When LaGe$_2$ (lanthanum digermanide) (R$\bar{3}$m) is calculated with rev-vdW-DF2 (remark: doubtful: it includes the strain energy of another functional's geometry), the heat of formation is -0.6 eV per atom.

When elpasolite Cs$_2$NaLuCl$_6$ is calculated with PBEsol+D3 (remark: doubtful: it includes the strain energy of another functional's geometry), the heat of formation is -2.3 eV per atom. When it is measured, the formation enthalpy is -2390 kJ/mol (ideal cryolite (elpasolite), cubic, single crystal, 298 K, solution calorimetry with thermochemical cycle).

When the Zr-Cu-Ni-Ga compound ZrCu$_2$Ni$_2$Ga (Imm2) is calculated with PET-OMat-S (machine-learned potential), the heat of formation is -0.3 eV per atom.

When the Ca-V-Ga compound CaV$_2$Ga$_4$ (I4/mmm) is calculated with PET-OMAD-S (machine-learned potential), the heat of formation is -0.4 eV per atom.

When barium gallium oxide (Ba$_3$Ga$_2$O$_6$) (I4/mmm) is calculated with GGA-PBEsol, the heat of formation is -2.4 eV per atom.

We ran HSE on molybdenum gallium oxide (MoGaO$_4$) (I4$_1$md) and found that its heat of formation is -1.9 eV per atom.

We ran r²SCAN on ZrCuGa (P-6m2) and found that its heat of formation is -0.5 eV per atom.

We ran SCAN on Nb2PtSi2 (Immm) and found that its heat of formation is -0.8 eV per atom.